With r²SCAN, we obtain for SrSnSi2 (P4/mmm) (at 0.5 GPa) a cell length a of 4.639 Å, a c of 4.240 Å, a ρ of 4.777 g/cc, an average nearest-neighbor distance ⟨dNN⟩ of 3.143 Å and an average nearest-neighbor distance at the 12-coordinate Si site of 3.188 Å.

Calculations on Co3IrSi4 (R3) with rVV10 (remark: without LO-TO splitting) yield a highest-frequency Γ mode without LO–TO splitting of 414 cm-1.

Calculations on SnSi3C4 (P-43m) (-1.6% [111] uniaxial strain) with GFN1-xTB (tight binding) yield a strain energy Es of 3.381 meV per atom and a σ (uniaxial, tension positive) of -5.817 GPa.

With MACE-MPA-0 (machine-learned potential), we obtain for HfZr3S8 (Cmmm) (remark: doubtful: it relaxed to a cell whose proportions differ from the given one's by over 8%) a formation energy of -1.28 eV atom⁻¹.

With GGA-PBE, we obtain for Zr3CN2 (C2/m) (+1% [100] uniaxial strain) a distance from C to its farthest first-shell neighbor of 2.338 Å and a mean lateral strain ε_lat of -0.231 %.

With GW (G0W0@PBE), we obtain for ScLiS2 (R-3m) a computed VBM–CBM gap of 2.92 eV.

With GGA-PBE, we obtain for Ta2O5 (Pmmn) ((001) biaxial strain, ε = -1.5%) a cell length a of 3.813 Å, a cell parameter along the b axis of 12.93 Å, a c of 3.937 Å, a ρ of 7.562 g/cc, an average nearest-neighbor distance ⟨dNN⟩ of 1.894 Å and a shortest O–neighbor distance in the first coordination shell of 1.851 Å. As measured, unstrained Ta2O5 (tantite) has a density of 8.45 g/cm³ (calculated from X-ray cell).

Calculations on WSi2C3 (Imm2) with LDA yield an electronic DOS in a window of about ±0.2 eV centered on the Fermi energy of 0.481 states/eV per atom.

Calculations on NbTaC2 (P-6m2) ((0001) biaxial strain, ε = -2.4%) with r2SCAN+SOC yield an electronic DOS in a window of about ±0.2 eV centered on the Fermi energy of 0.738 states/eV per atom, an average vF of 3.639 10⁵ m/s, a strain energy Es of 27.89 meV per atom and an average in-plane stress (tensile positive) of -16.56 GPa.

With revPBE, we obtain for WMoN2 (P3m1) (+1% biaxial strain in the (10-10) plane) an average volume per atom of 12.1 A^3/atom.

With revPBE, we obtain for RuB4 (Pnnm) (at 2 GPa) an electronic DOS in a window of about ±0.2 eV centered on the Fermi energy of 0.239 states/eV per atom.

With SevenNet-l3i5 (machine-learned potential), we obtain for ZnPbSeTe (P3m1) a lowest zone-center optical phonon frequency (negative if imaginary) of 19.71 cm-1.

Calculations on Ti2SrBaO6 (P4mm) ((001) biaxial strain, ε = +1.6%) with PET-MAD-S 1.6+D3(BJ) (machine-learned potential) yield an average volume per atom of 12.5 A^3/atom.

Calculations on rock-salt NaH (-2.4% [001] uniaxial strain) with PBE+D3(BJ) yield a static εr of 8.6.

With PET-OMAD-S (machine-learned potential), we obtain for B20 CoSi ((001) biaxial strain, ε = +0.5%) an average volume per atom of 10.6 A^3/atom.

With PET-OMat-S (machine-learned potential), we obtain for Ru3Pd (Pm-3m) a formation energy of 0.25 eV atom⁻¹.

Calculations on Sn3La2K2O10 (I4/mmm) with CHGNet 0.3.0 (machine-learned potential) yield an average volume per atom of 15.2 A^3/atom.

Calculations on AlNaSi (P4/nmm) ((001) biaxial strain, ε = +2.25%) with GGA-PBEsol yield an average volume per atom of 21.1 A^3/atom. In the lab, unstrained AlNaSi (P4/nmm) shows a volume of 21.03 Å³/atom (diffraction).

Calculations on Li4MoCrO8 (Amm2) with GGA-PBEsol (remark: doubtful) yield an electron effective mass of 5.60 m₀.

Calculations on B3AlN2P2 (P3m1) with PET-OMat-S (machine-learned potential) yield an average volume per atom of 10.2 A^3/atom.

With GW (G0W0@PBE), we obtain for wurtzite LiBr (P63mc) a computed VBM–CBM gap of 7.35 eV. Experimentally, LiBr (NaCl structure, Fm-3m) has a band gap of 7.6 eV.

Calculations on rock-salt NbC (Fm-3m) (under biaxial strain of +1.6% in the (001) plane, other dimensions fixed) with PBE+SOC yield an electronic DOS in a window of about ±0.2 eV centered on the Fermi energy of 0.384 states/eV per atom and an average vF of 7.740 10⁵ m/s.

With HSE, we obtain for a sheet of W2S3Te a computed VBM–CBM gap of 2.05 eV.

Calculations on chalcopyrite ZnGeP2 (+0.5% [001] uniaxial strain) with r2SCAN+D3(BJ) yield a computed minimum direct energy gap of 1.667 eV. Experiment gives unstrained ZnGeP2 (chalcopyrite, I-42d) a smallest direct gap of 2.34 eV (298 K, at Gamma).

Calculations on AgTe2Se (I4/mmm) (-4.5% uniaxial strain along [001], other dimensions held) with SevenNet-l3i5 (machine-learned potential) yield a strain energy Es of 18.72 meV per atom and a σ (uniaxial, tension positive) of -5.301 GPa.

Calculations on W2SSe3 (P3m1) with rev-vdW-DF2 yield a computed minimum direct energy gap of 1.265 eV.

With optB88-vdW, we obtain for fct PtFe ((001) biaxial strain, ε = +1.5%) a lowest zone-center optical phonon frequency (negative if imaginary) of 163.9 cm-1.

With PET-OMat-S (machine-learned potential), we obtain for GaInSc2O6 (R3) ((0001) biaxial strain, ε = -1.5%) an average volume per atom of 11.6 A^3/atom.

With HSE06@PBE, we obtain for NaH2N (I-4) (at 2 GPa) a computed minimum direct energy gap of 3.704 eV.

Calculations on Nb2O2F3 (C2/c) ((001) biaxial strain, ε = +1%) with GGA-PBEsol (remark: doubtful) yield an electronic DOS in a window of about ±0.4 eV centered on the Fermi energy of 0.400 states/eV per atom.

With GGA-PBE, we obtain for Fe2CoPd (Pmmm) a magnetic moment of 1.90 μ_B/atom.

With MACE-MPA-0 (machine-learned potential), we obtain for Ti2TaC3 (Immm) an average volume per atom of 10.5 A^3/atom.